Simulation summary

We ran DFT (PBEsol) on ordered Sc₁.₅Al₁.₅NO₃ (C2/m, #12) and found that its static dielectric constant is 14.6.
We ran MACE-MPA-0 (machine-learned potential) on Cs₂Ag₂HfSe₂S₂ (C2, #5) and found that its formation energy from the elements is -1.04 eV atom⁻¹.
When BaSr3Ni4Si4 (I4mm) is calculated with vdW-DF-cx, the density of states within about 0.4 eV of the Fermi energy is 0.685 states/eV per atom.
When PbSc2SnO6 (R3) is calculated with DFT (r2SCAN) (remark: without LO-TO splitting), the highest Γ-point phonon frequency is 666 1/cm.
When the lutetium tantalum phosphide LuTaP₂ (P6₃/mmc, #194) is calculated with DFT (r2SCAN), the volume per atom is 17.9 Å^3/atom.
We ran DFT (r2SCAN) on ordered YSb₀.₂₅As₀.₇₅ (Pm3̄m, #221) and found that its volume per atom is 26.1 Å^3/atom.
We ran DFT (PBEsol) on the potassium silver phosphide K₃Ag₃P₂ (R3̄m, #166) and found that its volume per atom is 25.6 Å^3/atom.
When InGa3P2Sb2 (C2) is calculated with hybrid DFT (HSE06), the me* is 0.08 m₀.
We ran hybrid DFT (HSE06) on Hf3TiGe2 (Fmm2) and found that its computed VBM–CBM gap is 0.00 eV.
We ran r2SCAN+SOC on intermetallic TaZr₂W₂Mo (Amm2, #38) and found that its volume per atom is 18.0 Å^3/atom.
When MgZrPdAg (F-43m) is calculated with TM, the formation energy from the elements is -0.34 eV atom⁻¹.
We ran hybrid DFT (HSE06) on intermetallic W₂IrNi (Pmm2, #25) (+3% [100] uniaxial strain) and found that its softest optical mode frequency at q = 0 (negative if unstable) is 82.18 1/cm.
When the magnesium zinc scandium oxide MgZn₂Sc₂O₆ (R3m, #160) is calculated with SevenNet-l3i5 (machine-learned potential), the bulk modulus B0 is 138 GPa.
We ran DFT (PBEsol) on intermetallic RuIrGa₂ (Fm3̄m, #225) and found that its bulk modulus B0 is 240 GPa.
When intermetallic Ir₂PtCuAl₄ (C222, #21) is calculated with MACE-MPA-0 (machine-learned potential), the volume per atom is 14.0 Å^3/atom.
When the gold indium telluride AuInTe₂ (P4̄m2, #115) is calculated with PET-OMAD-S (machine-learned potential), the volume per atom is 32.9 Å^3/atom.
We ran DFT (r2SCAN) on InGa2 (I4/mmm) and found that its volume per atom is 20.7 Å^3/atom.
When Ge₂P₂Te₅ (P3̄m1, #164) is calculated with r2SCAN+rVV10 (remark: without LO-TO splitting), the highest Γ-point phonon frequency is 272 1/cm.
We ran DFT (r2SCAN) on ordered Cd₀.₂₅Zn₀.₇₅O (P4̄m2, #115) and found that its me* is 0.13 m₀.
We ran AM05 on kotulskite (PdTe) (P63/mmc) and found that its density of states within about 0.2 eV of the Fermi energy is 0.506 states/eV per atom and its Fermi-surface average of vF is 5.919 10⁵ m/s.
When intermetallic MgTiAuZn (F4̄3m, #216) (fixed MgZrAuZn cell) is calculated with hybrid DFT (HSE06), the computed VBM–CBM gap is 0.00 eV.
When rock-salt BaO (Fm-3m) (at 2 GPa) is calculated with DFT (r2SCAN) (remark: without LO-TO splitting), the highest Γ-point phonon frequency is 119 1/cm. When BaO (Fm-3m) at ambient pressure is measured, the highest zone-centre phonon is 146 cm⁻¹ (infrared TO mode).
When intermetallic BaAu₃Ag₂ (P6/mmm, #191) is calculated with vdW-DF2, the density of states within about 0.2 eV of the Fermi energy is 0.505 states/eV per atom.
We ran DFT (PBEsol) on intermetallic HfIrRh₂ (P4/mmm, #123) and found that its single-crystal elastic constant C33 is 405.4 GPa, its single-crystal elastic constant C44 is 187.7 GPa, its intraband plasma frequency ωp (isotropic average) is 6.168 eV, its ab-plane unscreened plasma frequency is 5.961 eV, its Drude plasma energy ħω_p along the c axis is 6.563 eV and its direction-averaged resistivity scaling figure of merit (ρ0λ) is 7.509 10⁻¹⁶ Ω m².